DFT results

Crystal, Space group, System, Theory, Remark, Result, observed
BeCAs₂, "I4̄2d, tetragonal", -, PET-OMat-S (machine-learned potential), -, bulk modulus B_0 91 GPa, -
GeSi₄C₅, "Cm, monoclinic", -, rev-vdW-DF2, -, computed bandgap energy 1.50 eV, -
Li₅HF₄, "R3̄m, rhombohedral", +4.5% (0001) biaxial strain, HSE06, -, "computed E_g (direct) 6.901 eV; harmonic mean of the directional hole effective masses 1.538 m₀; elastic strain energy 14.19 meV/atom; average in-plane normal stress (+ tensile, − compressive) 6.244 GPa", -
LuScSi, "I4/mmm, tetragonal", -, PBEsol+SOC, -, density of states within about 0.2 eV of the Fermi energy 1.212 states/eV per atom, -
Ga3AlNP3, Amm2, -, r2SCAN, -, mean atomic volume 17.6 Å^3/atom, -
SrH₄O₂Br₂, "C2/m, monoclinic", -, HSE06+BSE, -, n at 589 nm including e–h interaction 1.729, -
La5RuSe4, I4/m, -, HSE06, -, computed bandgap energy 0.00 eV, -
VAu₂Ag₆, "C2/m, monoclinic", -, PBEsol, not the ground state, ρ 12.20 g/cm3; mean nearest-neighbor separation 2.806 angstrom; unit-cell parameter a 12.41 angstrom; b-axis length 4.019 angstrom; c 6.307 angstrom; β (conventional cell) 109.2 deg, -
HfAg₄Zn, "F4̄3m, cubic", -, HSE06, -, density of states within about 0.2 eV of the Fermi energy 0.201 states/eV per atom, -
B19 WIr, "Pmma, orthorhombic", applied [001]–[100] shear of +1.12%, BEEF-vdW, -, density of states within about 0.2 eV of the Fermi energy 0.654 states/eV per atom; ⟨v_F⟩ 5.245 10⁵ m/s; elastic strain energy 0.983 meV/atom; shear stress 1.855 GPa, -
Ca2MnBiO6, C2/m, -1.6% uniaxial strain along [010], PBEsol+DMFT, -, largest screened d-shell local moment in the paramagnetic phase 3.140 Bohr magnetons; max. d-shell μ_inst 3.341 Bohr magnetons, -
NaCdAsO₄, "I4̄, tetragonal", -, HSEsol, -, mean atomic volume 16.4 Å^3/atom, "NaCdAsO4 (Pnma): volume 13.66 Å³/atom (293 K, diffraction)"
Pb4SnSe3Te2, I4mm, +1% biaxial strain in the (001) plane, r2SCAN, -, mean atomic volume 32.0 Å^3/atom, -
TaFe₆In, "P4/mmm, tetragonal", -, PET-OMat-S (machine-learned potential), -, elastic tensor component C11 110.2 GPa; elastic tensor component C12 149.7 GPa; elastic tensor component C13 123.8 GPa; elastic tensor component C33 187.9 GPa; elastic tensor component C44 44.50 GPa, -
Fe3In, P63/mmc, spins parallel, PBEsol, -, unit-cell parameter a 5.386 angstrom; c 4.225 angstrom; ρ 8.835 g/cm3; mean nearest-neighbor separation 2.485 angstrom, -
Al₂Nb₂C₃, "C2/m, monoclinic", -, PET-MAD-S 1.6 (machine-learned potential), -, lowest zone-centre optic mode frequency (negative when imaginary) 175.2 1/cm, -
RuPd₄PtSi₃, "Amm2, orthorhombic", -, r2SCAN, -, ΔE_f -0.62 eV atom⁻¹, -
Mg₂TiO₄, "Imma, orthorhombic", -, HSE12, -, computed E_g (direct) 5.707 eV, -
MoTlF6, R-3, -, PET-OMat-S (machine-learned potential), -, elastic tensor component C11 5.78 GPa; elastic tensor component C12 6.65 GPa; elastic tensor component C13 2.84 GPa; elastic tensor component C33 5.35 GPa; elastic tensor component C44 -8.71 GPa, -
NbRh₂Zn, "Fm3̄m, cubic", -, r2SCAN, -, unit-cell parameter a 6.168 angstrom; ρ 10.30 g/cm3; mean nearest-neighbor separation 2.671 angstrom, -
ScHfIrCo, "F4̄3m, cubic", +2% (110) biaxial strain, LDA, -, magnetic moment 0.08 μ_B/atom, -
Pd3Si4, R-3m, -2.4% biaxial strain in the (0001) plane, HLE17, -, density of states within about 0.2 eV of the Fermi energy 0.396 states/eV per atom, -
HfNb₁₁, "Immm, orthorhombic", -, MACE-MPA-0 (machine-learned potential), -, ΔE_f 0.01 eV atom⁻¹, -
HgB₂C₈N₈, "P3̄m1, trigonal", P = 1.5 GPa, LDA, -, electron effective mass m* 2.07 m₀, -
Sc₂CuGe₃, "P6̄m2, hexagonal", -, r²SCAN+D3(BJ)-ATM, -, ΔE_f -0.50 eV atom⁻¹, -
InGa₇Te₂Se₆, "P3m1, trigonal", -, HSE06+D3, -, mean atomic volume 27.2 Å^3/atom, -
cubic perovskite BaMoO3, Pm-3m, -, HISS, -, density of states within about 0.2 eV of the Fermi energy 0.300 states/eV per atom, -
Tl₂CdTe₂, "P2₁/m, monoclinic", -, PBEsol, -, computed bandgap energy 0.00 eV, -
Cu2CdGeSe2Te2, Fmm2, -, r2SCAN, -, ΔE_f -0.31 eV atom⁻¹, -
Mg₂SiGe₂, "R3m, rhombohedral", -, PBEsol, -, ΔE_f 0.28 eV atom⁻¹, -
CdO, "P6₃mc, hexagonal", P = 8 GPa, r²SCAN0, -, computed bandgap energy 1.88 eV, CdO (Fm-3m) at ambient pressure: band gap 0.8 eV
Cs4SrCaMg2Bi4, Ama2, -, HSE06, doubtful: it includes the strain energy of another functional's geometry, total-energy difference E − E(ordered I4̄2m) 1.012 meV/atom, -